Calculations on BaSrTi2O6 in P4/mmm, tetragonal (+1% [110] uniaxial strain) with DFT (PBE) (remark: doubtful) yield a m_h* (harmonic average over directions) of 1.193 mₑ. Calculations on beta-NaFeO2-type MgSiN2 ((010)-plane biaxial strain: +1%, cell clamped out of plane) with PET-OMAD-S (machine-learned potential) yield a strain energy of 2.441 meV/atom and an average in-plane normal stress (+ tensile, − compressive) of 3.617 GPa. Calculations on HgZnTe2 in R3m, rhombohedral with PBE+D3(BJ) yield a mean atomic volume of 31.9 A^3/atom. With DFT (PBE), we obtain for MgZnSe2 in Cmmm, orthorhombic a bulk modulus B_0 of 46 GPa. Calculations on Li6PBi in P-6m2, hexagonal (-1.5% equibiaxial strain in (0001)) with DFT (PBE) (remark: doubtful: the gap is so narrow that the bands may be crossed or inverted) yield a calculated bandgap energy of 0.10 eV. Calculations on AlGa3O6 in R3 with r2SCAN+D3(BJ) yield an effective mass of electrons of 0.28 mₑ. Calculations on LuInGa2O6 in Cm, monoclinic with MACE-MPA-0 (machine-learned potential) yield a lowest zone-center optical phonon frequency (negative if imaginary) of 78.00 cm^-1. Calculations on Cd2Sb2Te5 in P-3m1, trigonal with HSE06+D3(BJ) (remark: doubtful: the step to a band edge, which was taken from another method's bands, may not hold here) yield a calculated bandgap energy of 0.00 eV. With PBE0@PBE, we obtain for In3Ga2Al3P8 in Cm (-1.5% biaxial strain in the (001) plane) a calculated direct gap E_g,dir of 2.767 eV. With DFT-LDA, we obtain for NiAgCu2 in P2/m, monoclinic (remark: doubtful: it includes the strain energy of another functional's geometry) an E_f of 0.20 eV/atom. Calculations on GeSi2N4 in Cc, monoclinic ((001)-plane biaxial strain: -2.25%, cell clamped out of plane) with mBJ yield a calculated direct gap E_g,dir of 5.181 eV. Calculations on Ga5AlN4P2 in P3m1, trigonal (-3% equibiaxial strain in (0001)) with DFT (PBE) yield a strain along the (0001) plane normal of 1.772 %. Calculations on Pb6PAs3 in R-3m, rhombohedral with DFT-LDA (remark: without LO-TO splitting) yield a highest phonon wavenumber at q = 0 (without LO–TO splitting) of 167 cm^-1. Calculations on TaNb3 in Fm-3m, cubic (-1% equibiaxial strain in (001)) with DFT-LDA yield an electronic density of states near the Fermi level (within about 0.2 eV) of 1.440 states/eV per atom and a ⟨v_F⟩ of 5.360 10⁵ m/s. Calculations on Bi8Se3S in P3m1, trigonal (+2.4% [0001] uniaxial strain) with PW91 yield an electronic density of states near the Fermi level (within about 0.4 eV) of 0.422 states/eV per atom. With r2SCAN meta-GGA, we obtain for La4InSnSi4 in P4/m, tetragonal (pressure: 4.5 GPa) an electronic density of states near the Fermi level (within about 0.2 eV) of 0.425 states/eV per atom. With DFT (PBEsol), we obtain for InGa2AlO6 in R3, rhombohedral an E_f of -2.14 eV/atom. Experiment gives In2S3 (β, I41/amd) a band gap of 2.0 eV (direct). Calculations on In2S3 in Cc, monoclinic with DFT (PBE) yield a calculated bandgap energy of 1.02 eV. Experiment gives CdTiO3 (R-3) a = 5.26, c = 14.94 Å (E2_2 (ilmenite type)) and a density of 5.8 g/cm³ (ilmenite). With DFT (PBEsol), we obtain for ilmenite CdTiO3 in R-3, rhombohedral a lattice constant a of 5.242 Å, a unit-cell parameter c of 14.85 Å, a density ρ of 5.873 g cm⁻³, an average nearest-neighbor distance of 1.950 Å and a shortest Cd–X distance (X any atom) of 2.219 Å. Calculations on Pt2Mo-type MoNi2 in Immm (+2% biaxial strain in the (001) plane) with DFT (PBEsol) yield an electronic density of states near the Fermi level (within about 0.2 eV) of 0.724 states/eV per atom, a ⟨v_F⟩ of 3.920 10⁵ m/s, a strain energy of 13.38 meV/atom and an average in-plane normal stress (+ tensile, − compressive) of 9.026 GPa. With GFN1-xTB (tight binding), we obtain for GeSi2 in Cm (at 4 GPa) a mean atomic volume of 21.8 A^3/atom. With PET-OMAD-S (machine-learned potential), we obtain for CoCuSi2 in Pmc21, orthorhombic (+2.25% equibiaxial strain in (001)) a strain energy of 7.578 meV/atom and an average in-plane normal stress (+ tensile, − compressive) of 4.290 GPa. Calculations on SnZrGe2O8 in Pmm2 with PBE+D3(BJ) yield a lattice constant a of 3.217 Å, a lattice constant b of 3.673 Å, a unit-cell parameter c of 11.18 Å, a density ρ of 6.072 g cm⁻³ and an average nearest-neighbor distance of 1.941 Å. When unstrained BN (hexagonal, P63/mmc) is measured, the highest zone-centre phonon is 1370 cm⁻¹ (Lorentz oscillator parameters from literature infrared data). With DFT-LDA, we obtain for BN in Fmm2, orthorhombic (+0.75% equibiaxial strain in (010)) (remark: without LO-TO splitting) a highest phonon wavenumber at q = 0 (without LO–TO splitting) of 1353 cm^-1.